[revTPSS] CuAu-ordered CuInS2, -1.5% biaxial strain in the (110) plane: cell volume per atom = 21.2 A^3/atom [experiment: unstrained CuInS2 (I-42d): volume 21.20 Å³/atom (diffraction)]
[HSE06] AgBi3S6 [P-1, No. 2]: cell volume per atom = 24.7 A^3/atom
[SevenNet-l3i5+D3(BJ) (machine-learned potential)] CaMg3O2S2 [C2, No. 5]: cell volume per atom = 16.2 A^3/atom
[vdW-DF3-opt1] TaW2S2Se4 [P3m1, No. 156]: cell volume per atom = 19.8 A^3/atom
[PET-OMAD-S (machine-learned potential)] CsRbSn2O3 [R-3m, No. 166], -1.6% biaxial strain in the (10-10) plane: cell volume per atom = 23.7 A^3/atom
[PBEsol] TaGeSi [I4mm]: cell volume per atom = 15.1 A^3/atom
[r2SCAN] AgGaSTe [I212121, No. 24]: cell volume per atom = 25.7 A^3/atom
[PBEsol] HfZrAsP [P63mc, No. 186]: cell volume per atom = 18.6 A^3/atom
[rVV10] PdNb2S4Se2 [C2/m, No. 12]: cell volume per atom = 20.9 A^3/atom
[PBEsol] RuCu8 [I4/mmm, No. 139], at 12 GPa: cell volume per atom = 11.0 A^3/atom
[r2SCAN] Cu2HgBr2ClI [P1, No. 1]: cell volume per atom = 28.4 A^3/atom
[MACE-MPA-0 (machine-learned potential)] Sr2NbO4 [I4/mmm, No. 139], +1% uniaxial strain along [110]: cell volume per atom = 15.0 A^3/atom
[r²SCAN50+SOC] SrGa2P2 [R-3m]: cell volume per atom = 22.0 A^3/atom
[N12] AgTaO3 [R-3c]: cell volume per atom = 11.9 A^3/atom [experiment: AgTaO3 (R3c): volume 12.10 Å³/atom (diffraction)]
[HSE06] HgZnSe2 [P3m1, No. 156]: cell volume per atom = 26.3 A^3/atom
[r2SCAN] Ca2Cu2PAs [P-6m2, No. 187]: cell volume per atom = 19.1 A^3/atom
[vdW-DF-C09] SiSn [Pmma, No. 51], +1.2% biaxial strain in the (001) plane: cell volume per atom = 27.6 A^3/atom
[PET-OMat-S (machine-learned potential)] CoNi2Si6 [P-3m1]: cell volume per atom = 13.1 A^3/atom
[r2SCAN] Fe5Sn [P-3m1]: cell volume per atom = 13.2 A^3/atom
[r2SCAN] Ca2Ag3AuIn2 [P-4m2, No. 115]: cell volume per atom = 21.4 A^3/atom
[r2SCAN] ScGeS [P4/nmm]: cell volume per atom = 18.2 A^3/atom
[HSE06] Na2PdS2 [Cmc21, No. 36]: cell volume per atom = 20.1 A^3/atom
[HSE06] ScAgGa [P-6m2, No. 187], -0.75% uniaxial strain along [1-100]: cell volume per atom = 18.6 A^3/atom
[r2SCAN] CuAg2C3N3SeS2 [Cm]: cell volume per atom = 21.5 A^3/atom